Calculated properties

When Sr2TiTaO6 in P4/mmm is calculated with PBEsol, the density of states N(E) averaged over approximately EF ± 0.2 eV is 0.200 states/eV per atom.

We ran PBE on PtNiGe2 in Pmc2_1, no. 26 (under biaxial strain of -1.6% in the (001) plane) and found that its atomic volume is 15 Å^3/atom.

When Pb4SnSe5 in I4/mmm, no. 139 (under biaxial strain of +1.2% in the (001) plane) is calculated with GFN1-xTB (tight binding), the atomic volume is 26 Å^3/atom.

We ran PBE on Ga3AlPAs3 in Amm2, no. 38 (uniaxial strain ∥ [010]: -0.8%) and found that its calculated energy band gap is 0.7 eV.

In the lab, unstrained LaBi2O4Cl (P21/c) shows a band gap of 2.79 eV (powder, optical absorption edge). When LaBi2O4Cl in P4/mmm, no. 123 (strained +2.25% in shear between [110] and [001]) is calculated with PBE0@PBE, the calculated energy band gap is 2.9 eV.

We ran MACE-MPA-0 (machine-learned potential) on SrSc2TiO6 in Pmc2_1, no. 26 and found that its lowest q = 0 optical phonon frequency ν_opt (minus sign if imaginary) is -132.7 1/cm.

We ran PBE on ScGa2AlO6 in R3, no. 146 (uniaxial strain ∥ [0001]: -2.4%) and found that its direction-averaged hole mass mh (harmonic mean) is 1.073 m0.

When Fe5Co2Pt2Ni in P4/mmm, no. 123 (uniaxial strain ∥ [110]: -1%) is calculated with SevenNet-l3i5 (machine-learned potential) (remark: doubtful: it relaxed to a cell whose proportions differ from the given one's by over 8%), the strain energy per atom is 0.222 meV/atom and the tension-positive uniaxial stress is -0.557 GPa.